Computed values

When the (001) LaCoO3 surface (space group Pnma) (film thickness 8.1 Å) is calculated with hybrid DFT (HSE06) (remark: doubtful), the electron affinity is 5.40 eV. We ran DFT-PBEsol on Cu2SiSe3 (space group Cmc21) and found that its polycrystalline transverse sound velocity is 2.400 km/s and its Debye temperature ΘD from the average sound velocity is 293.6 K. When LiP (space group P21/c) is calculated with r2SCAN+rVV10, the volume is 15.5 Å³ per atom. Experiment gives LiP (P21/c) a volume of 15.58 Å³/atom (diffraction). We ran DFT (r2SCAN) on Zr_V in zircon-type GdVO4 (25% Zr-doped) and found that its computed largest Eg near the Fermi energy is 3.364 eV and its computed energy separation between the highest filled and lowest empty states is 0.000 eV. We ran DFT (r2SCAN) on Se_Br in a sheet of Sc2O2ClBr (1-in-4 replacement) and found that its substitution energy E_sub is 2.55 eV. When Np2TaRh9 (space group P-3m1) is calculated with SOGGA (remark: doubtful: the cell isn't fully relaxed), the enthalpy of formation is -0.38 eV/atom. When K2NiO2 (space group I4/mmm) is calculated with hybrid DFT (HSE06), the maximum atom-resolved spin moment is 1.470 μB. When the (11-20) Li2YO6I surface (space group R-3) (film thickness 10.3 Å) is calculated with SG4, the electron affinity is 4.86 eV. When neutral v_In (next to 6 In, 4 Ti and 2 Zr) in ZrTi2In5 (space group I4/mmm) (32-atom supercell, referenced to the pure elements) is calculated with DFT (LDA) (remark: doubtful: it includes the strain energy of another functional's geometry), the formation energy is 2.10 eV. We ran DFT (r2SCAN) on Cd_Y in fergusonite YNbO4 (space group C2/c) (1-in-4 replacement) and found that its unit cell dimension a is 7.135 Å, its b is 10.98 Å, its c lattice constant is 5.098 Å, its mean dopant-site bond length (CN = 8) is 2.406 Å and its ΔV_atom/V_atom is 0.382 %. When a neutral C vacancy (site 1 of 4) in Ta2TiC3 (space group Pmmm) (48-atom cell) is calculated with DFT (r2SCAN), the density of states within about 0.4 eV of the Fermi energy is 0.292 states/eV per atom. We ran r2SCAN+D4 on the (110) BeCu surface (space group Pm-3m) (film thickness 20.7 Å) (remark: doubtful: it includes the strain energy of another functional's geometry) and found that its γ_surf is 2.21 J m-2. When In2GaAs2Sb (space group I-4m2) is calculated with hybrid DFT (HSE06), the computed lowest direct band-gap energy E_dir is 0.243 eV. When Si substituting for Ga in In3Ga2AlAs6 (space group Pmm2) (1 in 4) is calculated with mTASK, the computed largest Eg near the Fermi energy is 1.016 eV and the computed energy separation between the highest filled and lowest empty states is 0.000 eV. We ran DFT (r2SCAN) on K4AgAuP2 (space group C2/m) and found that its unit cell dimension a is 7.605 Å, its b is 9.789 Å and its c lattice constant is 5.995 Å. We ran DFT (r2SCAN) on In_Sn in CaLa2CSn (space group P2/m) (1-in-6 replacement) and found that its unit cell dimension a is 5.063 Å, its b is 5.206 Å, its c lattice constant is 5.207 Å, its mean dopant-site bond length (CN = 12) is 3.642 Å and its ΔV_atom/V_atom is 0.128 %. When the (11-20) IrPd5 surface (space group P-6m2) (film thickness 6.8 Å) is calculated with r2SCAN+SOC, the electron work function is 4.78 eV. When a 2D slab of CaO4Cl2 (space group Ccce) (number of layers: 1) is calculated with DFT (LDA) (remark: doubtful), the hole conductivity effective mass (directional harmonic mean) is 3.858 m_0. We ran r2SCAN+rVV10 on W_Ti in ScTi2Fe3 (space group P4/mmm) (1-in-8 replacement) and found that its density of states within about 0.4 eV of the Fermi energy is 0.324 states/eV per atom. When N substituting for O (1-fold site) in PbVO3 (space group P4mm) (16.7% N) is calculated with DFT (LDA) (remark: doubtful: it relaxed to a cell whose proportions differ from the given one's by over 8%), the density of states within about 0.4 eV of the Fermi energy is 0.480 states/eV per atom, the spin polarisation near the Fermi level is 6.50 %, the net magnetic moment of the simulation cell (spin only) is 0.109 μB and the maximum atom-resolved spin moment is 0.067 μB. We ran HISS on Co_Ag in CuAl2-type AgIn2 (1-in-8 replacement) (remark: doubtful: the k-mesh, or the interpolation on it, may be too coarse) and found that its density of states within about 0.4 eV of the Fermi energy is 0.324 states/eV per atom. When neutral v_La (next to 2 C, 1 N and 3 O) in La6CN2O3 (space group C2/m) (36 atoms/cell) is calculated with hybrid DFT (HSE06), the density of states within about 0.4 eV of the Fermi energy is 0.157 states/eV per atom. We ran PET-OMAD-S+D3(BJ) (machine-learned potential) on a 2D slab of In6TeS3Se2 (space group Cm) (number of layers: 1) and found that its energy of cleavage is 0.47 J m-2. When the (110) SrMoF6 surface (space group I4/m) (film thickness 4.3 Å) is calculated with AM05 (remark: doubtful: the average over energy may be far from the value at the Fermi level itself, and can even change the other way), the density of states within about 0.2 eV of the Fermi energy is 0.703 states/eV per atom. When the (010) MgCd4Se5 surface (space group Cm) (film thickness 6.4 Å) is calculated with HSE12s, the computed band gap Eg is 2.60 eV. We ran hybrid DFT (HSE06) on TiVRuSn (space group F-43m) (remark: doubtful: it includes the strain energy of another functional's geometry) and found that its enthalpy of formation is -0.73 eV/atom. We ran hybrid DFT (HSE06) on AgAu3Cu2Ga4 (space group Amm2) (remark: doubtful: it includes the strain energy of another functional's geometry) and found that its enthalpy of formation is -0.09 eV/atom. When the (100) surface of YAlN2 (space group Pna21) (11.9 Å film) is calculated with hybrid DFT (HSE06), the average nearest-neighbor distance is 1.928 Å, the vertical distance between the film's topmost and bottommost nuclei is 10.48 Å and the shortest interatomic distance d_min is 1.771 Å. We ran SOGGA on Ni_Au in MnAuZn6 (space group P4/mmm) (1-in-4 replacement) and found that its density of states within about 0.4 eV of the Fermi energy is 0.350 states/eV per atom, its spin polarisation near the Fermi level is -20.61 %, its net magnetic moment of the simulation cell (spin only) is 12.95 μB and its maximum atom-resolved spin moment is 3.162 μB. We ran MACE-MPA-0 (machine-learned potential) on neutral v_Ga in GdCo3Ga2 (space group P6/mmm) (36-atom supercell, referenced to the pure elements) and found that its formation energy is 2.58 eV. We ran DFT-PBEsol on NiVO4 (space group C2/c) (remark: without LO-TO splitting) and found that its highest-frequency Γ mode without LO–TO splitting is 902 cm⁻¹. When the (110) cubic Rb3Bi surface (film thickness 9.5 Å) is calculated with DFT-PBEsol, the γ_surf is 0.24 J m-2.